Crystal & Symmetry & Case & Functional & Remark & Volume [Å³/atom] & observed \\
\hline
InGaAsSb & P4/mmm & - & PBEsol & - & 23.2 & - \\
tetragonal Ga₂TeSe₄ & I4/m, No. 87 & - & PBEsol & - & 25.1 & - \\
cubic dinickel orthosilicate & Fd3̄m, No. 227 & -1% axial strain in the [111] direction & PBEsol & - & 9.2 & unstrained Ni2SiO4 (Fd-3m): volume = 9.30 Å³/atom (293 K, diffraction) \\
monoclinic Mg₆Te₅Se & C2/m, No. 12 & - & WC & - & 25.3 & - \\
Ca3In2O6 & I4/mmm & - & LAK & - & 14.9 & - \\
trigonal SrRuCoO₆ & P3̄1m, No. 162 & - & PBEsol & - & 12.8 & - \\
tetragonal AgZnAsO₄ & I4̄, No. 82 & - & SevenNet-0 (machine-learned potential) & - & 15.6 & - \\
orthorhombic NbRe & Cmmm, No. 65 & - & MS2 & - & 16.0 & - \\
rhombohedral Al₄ZrTi₂O₁₂ & R3̄, No. 148 & +1.5% axial strain in the [112̄0] direction & PBEsol & - & 9.8 & - \\
tetragonal FeCu₃Ni₃ & I4mm, No. 107 & - & EAM (force field) & - & 11.4 & - \\
cubic Ga₄As₃N & Pm3̄m, No. 221 & - & PET-OMat-S (machine-learned potential) & - & 17.5 & - \\
rhombohedral CoPtFe₅ & R3m, No. 160 & - & EAM (force field) & - & 11.9 & - \\
orthorhombic LaMn₂SiN & Cmcm, No. 63 & +1.5% axial strain in the [100] direction & r²SCAN & - & 16.2 & - \\
orthorhombic NiPtSi₄ & P2₁2₁2, No. 18 & - & TM & - & 14.4 & - \\
monoclinic AlF₂Br & C2/m, No. 12 & - & r2SCAN+D3(BJ) & - & 20.8 & - \\
orthorhombic Mg₃HfTi₂Pt₆ & Cmmm, No. 65 & - & MACE-MPA-0 (machine-learned potential) & doubtful: it relaxed to a cell whose proportions differ from the given one's by over 8% & 16.4 & - \\
monoclinic Hf₂Pd₃Au₄ & C2/m, No. 12 & +0.8% axial strain in the [010] direction & HSE06 & - & 17.0 & - \\
tetragonal CaLaIr₄As₄ & P4/mmm, No. 123 & ε_biax = +1.5% in the (001) plane & r²SCAN & - & 19.6 & - \\
Mn4CoNi15 & P4/mmm & - & MACE-MPA-0 (machine-learned potential) & - & 11.4 & - \\
hexagonal elemental nitrogen & P6₃/mmc, No. 194 & - & r2SCAN+D3(BJ) & doubtful: two programs disagree under rev-vdW-DF2 & 20.1 & - \\
RbPbBr3 & R-3c & - & PBEsol & - & 38.2 & - \\
Zr2VSb & P4/mmm & - & r²SCAN & - & 20.1 & - \\
triclinic C₁₈H₁₆N₄O₂ & P1̄, No. 2 & at 2 GPa & rVV10 & - & 8.0 & C18H16N4O2 (P-1) at ambient pressure: volume = 9.43 Å³/atom (293 K, diffraction) \\
HfTiO4 & I-4m2 & - & r²SCAN & doubtful: two programs disagree under PBEsol & 12.6 & - \\